{"formula": "rubidium gallium hydride RbGaH4", "sg": "P4/nmm, no. 129", "xc": "DFT-PBEsol", "calculated direct gap Eg^dir [eV]": 3.93}
{"formula": "Ag2ZnTeI2", "sg": "P3m1, no. 156", "xc": "r2SCAN+rVV10", "calculated direct gap Eg^dir [eV]": 1.29}
{"formula": "potassium copper gold arsenide K3Cu2AuAs2", "sg": "C2/m, no. 12", "xc": "hybrid DFT (HSE06)", "calculated direct gap Eg^dir [eV]": 1.71}
{"formula": "NbSe2Cl2", "sg": "C2/m, no. 12", "xc": "r2SCAN+rVV10", "calculated direct gap Eg^dir [eV]": 0.92}
{"formula": "GeSbTe2Cl", "sg": "R3m, no. 160", "xc": "hybrid DFT (HSE06)", "calculated direct gap Eg^dir [eV]": 1.27}
{"formula": "Sb2O2(CO3)", "sg": "C222_1, no. 20", "xc": "hybrid DFT (HSE06)", "calculated direct gap Eg^dir [eV]": 3.71}
{"formula": "CdZn2PBr3", "sg": "Pm", "xc": "r2SCAN+rVV10", "calculated direct gap Eg^dir [eV]": 2.01}
{"formula": "CuNbS2", "sg": "Pnma", "xc": "hybrid DFT (HSE06)", "calculated direct gap Eg^dir [eV]": 1.27}
{"formula": "beta-ZnC2O4", "xc": "r2SCAN+rVV10", "calculated direct gap Eg^dir [eV]": 3.71}
{"formula": "lithium thorium copper phosphide LiThCuP2", "sg": "P3m1, no. 156", "xc": "hybrid DFT (HSE06)", "calculated direct gap Eg^dir [eV]": 1.49, "calculated E_gap with SO coupling [eV]": 0.99}
{"formula": "barium indium lead hydride BaInPbH", "sg": "P3m1, no. 156", "xc": "hybrid DFT (HSE06)", "calculated direct gap Eg^dir [eV]": 0.15, "ρ [g/cm3]": 6.94, "formation energy with respect to competing phases [meV per atom]": 1}
{"formula": "zinc iridium selenide ZnIr2Se4", "sg": "Fd-3m, no. 227", "xc": "hybrid DFT (HSE06)", "calculated direct gap Eg^dir [eV]": 1.70}
{"formula": "orthorhombic SiP", "sg": "Cmc21", "measured": "band gap 1.71 eV", "xc": "r2SCAN+rVV10", "calculated direct gap Eg^dir [eV]": 1.56}
{"formula": "SmSI", "sg": "R-3m, no. 166", "xc": "hybrid DFT (HSE06)", "remark": "4f levels left out", "calculated direct gap Eg^dir [eV]": 3.56}
{"formula": "Mg2SbN3", "sg": "Cmcm, no. 63", "xc": "r2SCAN+rVV10", "calculated direct gap Eg^dir [eV]": 0.62}
{"formula": "barium actinium tantalum oxide Ba2AcTaO6", "sg": "R3, no. 146", "xc": "hybrid DFT (HSE06)", "calculated direct gap Eg^dir [eV]": 5.70, "ρ [g/cm3]": 7.37}
{"formula": "rubidium cadmium arsenide RbCdAs", "sg": "P6_3/mmc, no. 194", "xc": "hybrid DFT (HSE06)", "calculated direct gap Eg^dir [eV]": 0.49}
{"formula": "barium bismuth iodide Ba2BiI", "sg": "R-3m, no. 166", "xc": "hybrid DFT (HSE06)", "calculated direct gap Eg^dir [eV]": 1.48}
{"formula": "barium yttrium fluoride BaY2F8", "sg": "C2/m, no. 12", "xc": "hybrid DFT (HSE06)", "calculated direct gap Eg^dir [eV]": 9.58}
{"formula": "K2HfS2F2", "sg": "Pbam, no. 55", "xc": "hybrid DFT (HSE06)", "calculated direct gap Eg^dir [eV]": 2.88}
{"formula": "potassium strontium arsenide KSrAs", "sg": "P6_3/mmc, no. 194", "xc": "hybrid DFT (HSE06)", "calculated direct gap Eg^dir [eV]": 1.15, "ρ [g/cm3]": 3.70, "formation energy with respect to competing phases [meV per atom]": 46}
{"formula": "Cu4SI2", "sg": "P-3m1, no. 164", "xc": "hybrid DFT (HSE06)", "calculated direct gap Eg^dir [eV]": 1.18}
{"formula": "Li2ZnSiS4", "sg": "Pmn2_1, no. 31", "xc": "hybrid DFT (HSE06)", "calculated direct gap Eg^dir [eV]": 4.09}
{"formula": "K2BrClF2", "sg": "Cmcm", "xc": "hybrid DFT (HSE06)", "calculated direct gap Eg^dir [eV]": 4.66}